crystal & space group & case & method & remark & result & experimental value \\
\hline
WVGeSi$_3$ & P4mm, No. 99 & - & LDA+SOC & doubtful: it includes the strain energy of another functional's geometry & formation energy -0.35 eV/atom & - \\
ScBCO & - & 2D slab, lattice fixed to that of InBCO & GGA-PBEsol & - & lowest optical phonon at the zone centre (negative if imaginary) -133.9 cm⁻¹ & - \\
Ag2Ga & P-62m & -0.5% biaxial strain in the (0001) plane & GGA-PBEsol & doubtful & density of states within about 0.2 eV of the Fermi level 0.297 states/eV per atom & - \\
RuRh & C2, No. 5 & at p = 12 GPa & AM05 & - & volume 12.8 Å³/atom & - \\
InAlAsP & Pmm2, No. 25 & ε$_{biax}$ = -1% in the (001) plane & LAK & - & computed band gap 1.73 eV & - \\
AlGaSb2 & P4/mmm & - & SevenNet-l3i5 (machine-learned potential) & - & lowest optical phonon at the zone centre (negative if imaginary) 29.56 cm⁻¹ & - \\
TaTi$_3$Zn$_2$Si$_2$ & Cmme, No. 67 & - & optB88-vdW & doubtful: it includes the strain energy of another functional's geometry & formation energy -0.28 eV/atom & - \\
lead(II) zirconate & Amm2, No. 38 & [100] axis strained uniaxially by -0.8% & GGA-PBE & - & longest distance from Pb to its first shell of neighbours 2.657 Å; mean transverse strain 0.256 % & - \\
WMoSSe$_3$ & P3m1, No. 156 & [1$\bar{1}$00], [11$\bar{2}$0] shear strain component = +1.5% & GFN1-xTB (tight binding) & - & hole mass (harmonic mean over directions) 0.684 m_e; energy relative to the unstrained cell 0.866 meV/atom; shear stress 0.980 GPa & - \\
wurtzite mercury(II) telluride & - & ε$_{biax}$ = -1.2% in the (11$\bar{2}$0) plane & GGA-PBE & - & volume 36.5 Å³/atom & unstrained HgTe (F-43m): volume = 33.70 Å³/atom (diffraction) \\
ScTaAl2 & Pmn21 & +2% biaxial strain in the (001) plane, other dimensions held & GGA-PBEsol & - & density of states within about 0.2 eV of the Fermi level 0.644 states/eV per atom; energy relative to the unstrained cell 9.984 meV/atom; mean in-plane stress, positive in tension 4.294 GPa & - \\
ZrSn$_2$S$_6$ & - & 2D slab, biaxial strain ε$_∥$ = -0.5% & GGA-PBE & - & mean distance to the nearest neighbour 2.578 Å; height between the outermost atoms 2.995 Å; shortest distance from Zr to its first shell of neighbours 2.572 Å; longest distance from Zr to its first shell of neighbours 2.624 Å & - \\